{"formula": "Ga4Al2P5Sb", "sg": "P1", "case": "neutral Sb-on-Ga antisite (site 2 of 4), 24-atom cell, from the pure elements", "xc": "PW91", "remark": "doubtful: it includes the strain energy of another functional's geometry", "ΔE_f [eV]": 2.96}
{"formula": "Bi3SbTe6", "case": "sheet", "xc": "HSE06@PBE", "VBM depth below vacuum [eV]": 5.51}
{"formula": "VRuSi", "sg": "F-43m, cubic", "xc": "GGA-PBE", "density of electronic states g(E) within roughly 0.2 eV on either side of the Fermi level [states/eV per atom]": 1.491, "mean carrier speed at the Fermi energy [10⁵ m/s]": 2.301}
{"formula": "Pt2CoNiCu4Al8", "sg": "Fmm2", "xc": "revPBE", "mean atomic volume [Å^3/atom]": 13.5}
{"formula": "ordered Si0.5Ge0.5", "sg": "P3m1, trigonal", "case": "P substituting for Si (P_{Si}) (site 4 of 4), substitution level 1/16", "xc": "GGA-PBEsol", "lattice constant a [Å]": 3.929, "lattice constant c [Å]": 12.76, "mean distance between the dopant and its 4 nearest neighbours [Å]": 2.382, "volume change per atom [%]": -0.419}
{"formula": "2H-TaS2", "case": "sheet, thickness of 2 layers", "xc": "vdW-DF-C09", "work function φ [eV]": 6.13, "observed": "TaS2 (P63/mmc): work function = 5.6 eV"}
{"formula": "MgGeP2(110) surface", "sg": "I-42d, tetragonal", "case": "d_slab = 6.1 Å", "xc": "rev-vdW-DF2", "VBM depth below vacuum [eV]": 5.41}
{"formula": "KRbAgAlF6", "sg": "F-43m", "xc": "DFT-LDA", "bulk modulus B_0 [GPa]": 69}
{"formula": "V3MoO6", "sg": "R3", "xc": "GGA-PBEsol", "lattice constant a [Å]": 4.756, "lattice constant c [Å]": 14.82, "theoretical density [g/cc]": 5.917, "mean nearest-neighbour distance [Å]": 1.949, "average distance from V to its 6 nearest neighbors [Å]": 1.990}
{"formula": "WPdSi", "sg": "P-62m", "xc": "GGA-PBEsol", "density of electronic states g(E) within roughly 0.4 eV on either side of the Fermi level [states/eV per atom]": 0.632}
{"formula": "Sr2FePtO6", "sg": "P4/mmm, tetragonal", "xc": "PBE+U", "magnetic moment per atom [μB/atom]": 0.53}
{"formula": "LaY3N4", "sg": "Cmmm, orthorhombic", "case": "neutral interstitial Y (Y_{i}), 32-atom cell, μ_i = μ_i(pure element)", "xc": "r²SCAN", "remark": "doubtful: it includes the strain energy of another functional's geometry", "ΔE_f [eV]": 6.12}